DFT results

Formula & Space group & Case & Theory & Remark & Electron affinity (EA) [eV] & expt. \\
\hline
tetragonal In2AlSb3 (indium aluminum antimonide) & I-4m2, No. 119 & (100)-oriented surface, 6.9 Å thick layer & r²SCAN & - & 4.53 & - \\
monoclinic Sn2S3Se & Cm, No. 8 & ultrathin sheet, 2L & PBE+D3(BJ) & doubtful & 5.12 & - \\
trigonal CaMg2Sb2 (calcium magnesium antimonide) & P-3m1, No. 164 & (10-11)-oriented surface, 10.6 Å thick layer & PBE+D3 & - & 3.90 & - \\
monoclinic Sc3Al2N5 (scandium aluminum nitride) & C2/m, No. 12 & (100)-oriented surface, 13.3 Å thick layer & PBEsol & - & 4.60 & - \\
trigonal HfSiC2 & P3m1, No. 156 & (11-20)-oriented surface, 8.3 Å thick layer & HSE06@PBE & - & 2.65 & - \\
trigonal KTlCl2 (potassium thallium chloride) & P-3m1, No. 164 & (10-10)-oriented surface, 7.5 Å thick layer & PBE+D4 & - & 2.35 & - \\
α-Sn & Fd-3m & (111) surface, 7.5 Å film, hydrogen-capped & PBEsol & - & 4.35 & - \\
Bi2Te3 & - & neutral Te vacancy (6-fold site) in a sheet, 35-atom cell & PBE & - & 4.20 & - \\
tetragonal Bi2O2Se & I4/mmm, No. 139 & (100)-oriented surface, 7.9 Å thick layer & PBE & - & 3.43 & - \\
GaAs (gallium arsenide) & - & (110)-oriented surface, 12.2 Å thick layer & HSE06@PBE & - & 3.82 & electron affinity 4.07 eV (single crystal, (110) face, photoelectric threshold minus gap) \\
rhombohedral Zn2SSe & R3m, No. 160 & (11-20)-oriented surface, 5.9 Å thick layer & PBE & - & 3.72 & - \\
rhombohedral GeSi3 & R3m, No. 160 & (11-20)-oriented surface, 7.8 Å thick hydrogen-passivated film & HSE06@PBE & - & 3.21 & - \\
rhombohedral CsNaCl2 (cesium sodium chloride) & R-3m, No. 166 & (11-20)-oriented surface, 8.9 Å thick layer & HSE06@PBE & - & 1.20 & - \\
orthorhombic SnSi3 (tin silicide) & Pmn2_1, No. 31 & (100)-oriented surface, 10.1 Å thick hydrogen-passivated film & PBEsol & - & 3.69 & - \\
zinc-blende BP & F-43m & (110) surface, 11.2 Å film & PBE & - & 5.31 & - \\
thortveitite-type In2Ge2O7 & - & (110)-oriented surface, 5.2 Å thick layer & LDA & - & 6.27 & - \\
HfZrS3Se & Pm & sheet, 2 layers & rev-vdW-DF2 & doubtful & 5.59 & - \\
hexagonal InTe (indium telluride) & P-6m2, No. 187 & ultrathin sheet, 1 layer thick & LDA & - & 4.08 & - \\
GaP (gallium phosphide) & - & (110)-oriented surface, 5.8 Å thick layer & LDA & - & 5.29 & electron affinity 3.74 eV ((110) face, photoemission ionisation energy less the band gap) \\
MoW2S5Se & - & neutral antisite sulfur on the tungsten sublattice (next to 5 S and 1 Se) in a sheet, simulation box of 27 atoms & r²SCAN & doubtful & 4.95 & - \\
akimotoite (MgSiO3) & R-3, No. 148 & (0001)-oriented surface, 13.7 Å thick layer & r²SCAN & - & 0.62 & - \\
tetragonal Al5P4As & I-4, No. 82 & (100)-oriented surface, 4.4 Å thick layer & PBE+D3(BJ) & - & 4.98 & - \\
CuPt-ordered In2SbAs & R3m, No. 160 & (11-20)-oriented surface, 6.8 Å thick layer & PBE & - & 4.36 & - \\
quartz-type GeO2 & - & (0001)-oriented surface, 5.8 Å thick layer & PBE & - & 6.27 & - \\